DFT results

crystal & space group & experiment & theory & remark & E_form [eV atom⁻¹] \\
\hline
Ag2CdGeSSe3 & Aem2 & - & PET-OMAD-S (machine-learned potential) & - & -0.28 \\
Y3Pd3CdPb2 & #38 & - & vdW-DF-C09 & doubtful: it includes the strain energy of another functional's geometry & -0.76 \\
Na3VSe4 & #71 & - & GGA-PBEsol & - & -0.71 \\
TiAg & #221 & TiAg (P4/nmm): formation enthalpy -3.199 kJ/mol, or -0.01658 eV/atom (powder, direct synthesis calorimetry) & r²SCAN & - & 0.11 \\
Pt2Ag & I4/mmm & - & LDA & doubtful: it includes the strain energy of another functional's geometry & 0.03 \\
CoPd2PtGe8 & #5 & - & AM05 & doubtful: it includes the strain energy of another functional's geometry & -0.29 \\
Pd2Au2Sn & P3m1 & - & GGA-PBEsol & - & -0.22 \\
C4H15B11Br6Sn & #2 & - & PBEsol+D3(BJ) & doubtful: it includes the strain energy of another functional's geometry & -0.30 \\
C14H14F2N2OZn & #2 & - & rVV10 & - & -0.34 \\
In2Ga2BSb5 & #160 & - & r²SCAN & - & 0.04 \\
Pb3SrTa2Se9 & #164 & - & HSE & - & -0.67 \\
MgSnB4 & #191 & - & r²SCAN & - & 0.26 \\